DFT results

bare Co(0001) surface, surface Co atom (bonded to 9 Co, and to Cl of the adsorbate; 0.1 Å above the adsorbate-free surface's top heavy atom; one of 3 alike) beside reacted AlMe2Cl (split into CH3Al (on Co), CH3 (on Co) and Cl (on Co)), adsorbed at an areal density of 1.19/nm² by RPBE ΔSCF on r2SCAN+rVV10 geometries (remark: its lab check passed, but had no case like this; other products may be lower; about the mean of a spin-split line) → binding energy offset of the cobalt 2p3/2 photoemission peak from the substrate's own peak -0.20 eV
decomposition of surface-bound C2H2 to surface-bound CHC and H on Mo(110) with 10.7 coadsorbed O atoms per nm², A = 1.12 nm² by rev-vdW-DF2 (remark: this method missed its lab check on clean surfaces' barriers; the layer has a lower arrangement that the search missed; the layer rearranges into a higher form than its reference, and a lower one may exist) → E_TS − E_IS, with the adsorbed reactant as initial state 1.52 eV, transition-state destabilisation relative to the clean surface, both energies referenced to the gas (positive = less stable) 1.11 eV
SiCl2CH3* → CH3* + SiCl2* on Cu(111) by optB88-vdW//rev-vdW-DF2 (remark: not checked against measurements) → energy change of the surface reaction, each species adsorbed on its own 1.02 eV
polar o-phase (Pca21) ZrO2 (011) film with 8 layers of metal ions and vacuum on both sides, polar axis along c, 3 H2O adsorbed on each surface per 38 Å² cell by r2SCAN+rVV10 (remark: not checked against measurements) → average cation Bader charge in cation layer 1 (counted from the positive polar surface) 2.69 e, average cation Bader charge in cation layer 2 (counted from the positive polar surface) 2.68 e, average cation Bader charge in cation layer 3 (counted from the positive polar surface) 2.68 e, average cation Bader charge in cation layer 4 (counted from the positive polar surface) 2.68 e, average cation Bader charge in cation layer 5 (counted from the positive polar surface) 2.68 e, average cation Bader charge in cation layer 6 (counted from the positive polar surface) 2.68 e
amorphous Al2O3 film surface with an areal OH density of 7.2/nm², Mo(CO)6 adsorbed on a full inhibitor layer of hexanethiol (bound by HexSH + OH* → C6H13S* + H2O; 4.5 per nm²), less one molecule per cell,, supercell area of 1.11 nm² by transition-state theory on rev-vdW-DF2//r2SCAN+rVV10 (remark: not checked against measurements; one patch of a glass that a learned potential made; the slab has a lower form; with estimated vibrations) → log10 k_des (k_des in s⁻¹) for desorption of the intact molecule at 150 °C 12.2
baddeleyite-type HfO2, Rh substituting for Hf, net spin moment: 0 μB for charge -1, 1 μB for charge -2 by HISS (remark: such values missed their lab check) → Franck–Condon shift d_FC in charge state -1, from the geometry of charge state -2 1.55 eV, Huang–Rhys factor in charge state -1, starting from the geometry of charge state -2 32, effective vibrational quantum ħΩ at charge -1 along the generalized coordinate Q between charge states -1 and -2 44 meV, Franck–Condon shift d_FC in charge state -2, from the geometry of charge state -1 1.45 eV, Huang–Rhys factor in charge state -2, starting from the geometry of charge state -1 35, effective vibrational quantum ħΩ at charge -2 along the generalized coordinate Q between charge states -1 and -2 37 meV
a-InGaO (In:Ga = 1:2), In atom (with a share of the trapped electrons; neighbours O at 2.13, 2.21, 2.27 and 2.57 Å; nearest metal In at 3.15 Å; 2.41 Å from the defect) at interstitial H (charge -1; as a hydroxyl; nearest metals In at 2.4 Å, In at 2.7 Å, In at 2.7 Å, In at 2.8 Å and In at 3.0 Å) by DFT-r2SCAN (remark: not checked against measurements; a learned potential made the glass; it may ionize in a larger cell; metals trap two of the electrons, and in HSE06 such forms are almost never as stable as charge +1; includes a lasting rearrangement of the glass; without the cell's charged background, about 0.2 eV higher per unit of positive charge; with the core hole its sign may differ) → initial-state In 1s binding energy relative to the average for indium in the defect-free film -0.17 eV, initial-state ΔBE(In 1s) vs. the same atom without the defect -0.53 eV
4H-SiC in P63mc, interstitial B, net spin 0 μB at charge +1 and 1 μB at charge 0, in a metastable form at charge +1 by HISS (remark: one charge is never the lowest (negative U); such barriers missed their lab check, and real ones can be far lower) → ΔE_b for electron capture, q = +1 (classical, from potential energy curves along the configuration coordinate) 0.70 eV, Marcus barrier for electron capture in charge state +1 0.40 eV, classical thermal barrier for hole capture from the 1D configuration-coordinate model, starting charge state 0 1.25 eV, nonradiative hole capture barrier in the Marcus approximation, charge state 0 before capture 1.52 eV
zinc indium gallium oxide (ZnInGaO4) in R3m, Ta substituting for Ga, orientationally averaged, ordered configuration, 1×10²⁰ cm⁻³ defects in the +2 charge state, without scattering by free carriers by r2SCAN + T-matrix and Boltzmann transport (remark: this method missed its lab check on dopants that give free carriers; the real, disordered material conducts heat much less well) → lattice thermal conductivity κ_L at 300 K in the mass-only approximation for defect scattering 21.6 W/m-K
Ge-I, C on a lattice site neighboring an interstitial H atom, total magnetization (μB): 1 for q = 0, 0 for q = -1, metastable minimum for q = -1 by DD-r2SCAN (remark: from an extrapolated curve; such barriers missed their lab check, and real ones can be far lower) → classical thermal barrier for hole capture from the 1D configuration-coordinate model, starting charge state -1 0.09 eV
Sc-doped anatase TiO2 with 2 Sc substituting for Ti and 1 oxygen vacancy per 8 formula units, most stable arrangement identified, P1 cell fully relaxed at 0 GPa by r2SCAN+rVV10 (remark: not checked against measurements; the anatase cell is probably only metastable; the anatase cell is partly reconstructed) → mean bond distance around Ti 1.900 Å, effective coordination number (ECN) of titanium 4.8, mean bond distance around Sc 2.108 Å, effective coordination number (ECN) of scandium 6.2
cleavage of the ReO2F–O bond in gas-phase ReO3F by ωB97M-V//ωB97X-D3(BJ) (remark: not checked against measurements) → BDE at 0 K 5.65 eV
amorphous SiO2 film surface with an areal OH density of 4.1/nm², acetic acid adsorbed, lateral cell area 1.45 nm², under 10 Pa of gas by transition-state theory on HSE06-D3(BJ)//r2SCAN+rVV10 (remark: not checked against measurements; one patch of a glass that a learned potential made; the slab has a lower form) → log10 θ_mol,eq (fractional, non-reactive) at 250 °C -3.5
Ir in Fm-3m, freestanding 0.68-nm-thick (110)-oriented thin film, slab of 5 atomic layers, ordered Cl adlayer (9.5 atoms/nm²) on the top surface by DFT-r2SCAN (remark: magnetic here, unlike the bulk, perhaps spuriously; functionals differ widely on its moments) → density of states at the Fermi energy per conductor atom 1.26 states/(eV atom)
two-atom system of uncharged Fe and Y in free space, lowest electronic state found, relative to the separated-atom limit by scalar-relativistic LDA (remark: not checked against measurements) → interaction energy at a separation of 1.2 Å 29.79 eV, interaction energy at a separation of 1.3 Å 15.04 eV, interaction energy at a separation of 1.4 Å 6.150 eV, interaction energy at a separation of 1.5 Å 1.009 eV, interaction energy at a separation of 1.6 Å -1.756 eV, interaction energy at a separation of 1.8 Å -3.720 eV
gaseous Ni(NH2), name: amidonickel by B2GP-PLYP-D3(BJ)//ωB97X-D3(BJ) (remark: not checked against measurements; the double hybrid and the other functionals disagree; spin-contaminated; an electronic state is unsure) → IP_ad 6.65 eV
single Nb atom on freestanding pristine monolayer 1H-MoS2 by r2SCAN+rVV10 (remark: this method missed its lab check; a lower state that displaces an atom of the sheet isn't counted) → binding strength at the deepest site, measured from the isolated atom (positive if bound) 2.66 eV, energy change on moving one Nb atom from the bulk to its most stable site 4.10 eV
single H adatom on bare rutile TiO2(110) by DFT-PBEsol (remark: the same calculation in r2SCAN+rVV10 missed its lab check on barriers; depends on the slab's thickness) → ΔE_hop, easy direction 0.944 eV, E_d (hopping, second easiest direction) 2.022 eV
a-GaZnO (Ga:Zn = 2:1), Ga atom (neighbours O at 1.84, 1.86, 1.96 and 1.99 Å; nearest metal Zn at 2.58 Å; 1.98 Å from the defect) at an O vacancy (charge +1; the missing O was bonded to 1 Ga and 2 Zn; nearest metals Zn at 1.5 Å, Ga at 2.0 Å, Zn at 2.8 Å, Ga at 3.0 Å and Zn at 3.1 Å) by HSE06 on r2SCAN geometries (remark: a learned potential made the glass; this form is never the stable one in HSE06) → s-orbital spin population in the atom's PAW sphere 0.039 electrons, p-electron spin moment of the atom within its PAW sphere 0.071 electrons, atomic d spin population ρ_d within the PAW radius 0.019 electrons
gaseous Pb(OH)⁻, triplet, anion of: hydroxolead by ωB97M-V//ωB97X-D3(BJ) (remark: the singlet is spin-contaminated, so the true gap is probably about twice this) → relative electronic energy of the singlet (triplet = 0) 0.16 eV
amorphous oxide with a metal composition of In:Ga:Zn = 2:1:1, O atom (bonded to 2 In and 2 Ga at 1.89 to 2.45 Å), quenched sample no. 3, free of defects by HSE06 on r2SCAN geometries (remark: such values missed their lab check; a learned potential made the glass) → electric quadrupole coupling constant C_Q of the O-17 nucleus 3.27 MHz
SiO2 on (001) silicon (model 3), model's 2 Si atoms bonded to three O and one Si in the Si in a stack by PBEsol on HSE06 geometries (remark: atoms' shifts narrowly missed their lab check; one small model of the interface; the frozen core made Si's shifts 12% too large in test molecules) → average initial-state Si 2p core-level shift relative to the mean binding energy inside the silicon 1.25 eV, min. initial-state Si 2p CLS (vs. Si interior average) 0.84 eV, max. initial-state Si 2p BE shift (vs. mean BE in the Si interior) 1.66 eV
hexagonal ReB2 by DFT-r2SCAN → cell parameter a 2.903 Å, cell parameter along the c axis 7.460 Å; vs observed: a = 2.9, c = 7.476 Å (powder X-ray diffraction)
organosilicate glass (SiCOH) with one methyl group to three Si (modelled as Si30C10O55H30), reaction Si-CH3 + NH3 → Si-NH2 + CH4 of one molecule with one Si-CH3 bond, at one 1.83 Å bond picked for a low product, with the attacked Si bonded to 3 O and 1 C, and the leaving C to 3 H and 1 Si at angles of 109°, 112° and 113° to the bond, before the molecule comes by r2SCAN+rVV10 (remark: the glass is a bond-switching model) → attacked-Si Bader charge 3.15 e, Bader charge on the leaving C atom -0.79 e